First-principles data

Crystal & Space group & Case & Functional & Remark & Result & experimental value \\
\hline
Hf2Ge & I4/mcm & +3% uniaxial strain along [100] & rev-vdW-DF2 & doubtful & N(E) within ~0.2 eV of E_F 0.375 states/eV per atom & - \\
Ga3AlAsSb3 & Pmm2 & +1.2% biaxial strain in the (100) plane & DFT (r2SCAN) & without LO-TO splitting & highest phonon wavenumber at q = 0 (without LO–TO splitting) 329 cm^-1 & - \\
MgTi₂Ta & Cmmm & - & DFT-PBEsol & - & B_0 97 GPa & - \\
Cd₃Zn₂S₄Te & R3m & - & DFT (r2SCAN) & - & lowest zone-centre optic mode frequency (negative when imaginary) 28.20 cm^-1; mean κ_lat (T = 300 K) 6.563 W/m·K; lattice thermal conductivity perpendicular to the c axis at 300 K 7.660 W/m·K; isotropic average of the lattice thermal conductivity tensor at 300 K in the absence of isotopic disorder 6.755 W/m·K & - \\
PbHgSTe & Pmm2 & at the lattice parameters of CdHgSTe & hybrid DFT (HSE06) & - & computed bandgap energy 1.0 eV & - \\
Ta6O & C2/m & -1.2% biaxial strain in the (001) plane & HSE12s+SOC & - & N(E) within ~0.2 eV of E_F 0.411 states/eV per atom; energy relative to the unstrained structure 5.629 meV per atom; average in-plane normal stress (+ tensile, − compressive) -4.735 GPa & - \\
Bi₂Sb₄O₈S & P-1 & - & DFT (r2SCAN) & doubtful: the cell and its end members may not have kept one structure & energy of mixing ΔE_mix (reference states: Bi₆O₈S and Sb₆O₈S, both in space group R-3) -12.99 meV per atom & - \\
L12 AuAg₃ & - & - & DFT (r2SCAN) & without LO-TO splitting & highest phonon wavenumber at q = 0 (without LO–TO splitting) 159 cm^-1 & - \\
Ti₂RhPtPb₂ & P-6m2 & - & PET-OMat-S (machine-learned potential) & - & ΔH_f -0.2 eV atom⁻¹ & - \\
SrCaBr2 & R-3m & - & vdW-DF3-opt2 & without LO-TO splitting & highest phonon wavenumber at q = 0 (without LO–TO splitting) 164 cm^-1 & - \\
VCrB₄ & Pmmm & - & PBEsol+DMFT & - & highest long-lived on-site d-electron moment in the paramagnetic (PM) phase 0.877 Bohr magnetons; largest unscreened (instantaneous) d-shell local moment 2.076 Bohr magnetons; quasiparticle mass enhancement 1/Z 1.960 & - \\
cobalt triantimonide skutterudite & - & pressure: 0.5 GPa & hybrid DFT (HSE06) & - & computed bandgap energy 0.7 eV & CoSb3 (skutterudite, Im-3) at ambient pressure: band gap = 0.03 eV (ultraviolet photoemission spectroscopy) \\